Calculated properties

When LaCrOS2 (Pnma) is calculated with PBE, the V/N is 17.7 Å³ per atom. In the lab, LaCrOS2 (Pnma) shows a volume of 17.41 Å³/atom (diffraction).
We ran r2SCANh on CaCdO2 (I41/amd) and found that its V/N is 13.3 Å³ per atom.
We ran HSE06 on CaThN2 (I41/amd) and found that its V/N is 16.6 Å³ per atom.
We ran r2SCAN on La3Ni2Si2B12 (I4/mmm) and found that its V/N is 11.8 Å³ per atom.